## B2 RuAl in Pm-3m, -1.2% uniaxial strain along [001]
r2SCAN meta-GGA results
resistivity from phonons at 300 K (in the basal plane): 6.728 μΩ cm
resistivity from phonons at 300 K (along c): 6.663 μΩ cm
electron-phonon coupling constant λ: 0.380
electrons' mean free path at 300 K: 8.964 nm
experiment: unstrained RuAl (Pm-3m): resistivity = 14.3 μΩ cm (polycrystal, 300 K, van der Pauw)

## MgSb2 in I4122
HSE06 hybrid DFT results
highest zone-centre vibration of the computed cell: 246.8 cm⁻¹

## RbNaSe in P4/nmm
r2SCAN meta-GGA results
hole mass (harmonic mean over directions): 1.259 m_e

## CuCo2W in I4/mmm, at the lattice parameters of WRh2Cu
MACE-MPA-0 (machine-learned potential) results
lowest optical phonon at the zone centre (negative if imaginary): 98.51 cm⁻¹

## Pb3NbTi2Mg6 in C2/m
GGA-PBEsol results
volume: 20.1 Å³/atom

## wurtzite CdSe
GGA-PBEsol results
remark: doubtful
lattice thermal conductivity along the c axis at 300 K: 8.470 W/(m K)
experiment: thermal conductivity = 6.9 W/(m K) (hexagonal, single crystal, along c)

## LaBaNO in R3m
r2SCAN meta-GGA results
hole mass (harmonic mean over directions): 1.130 m_e

## K2Te in Cmcm
PET-OMat-S (machine-learned potential) results
lowest optical phonon at the zone centre (negative if imaginary): -60.25 cm⁻¹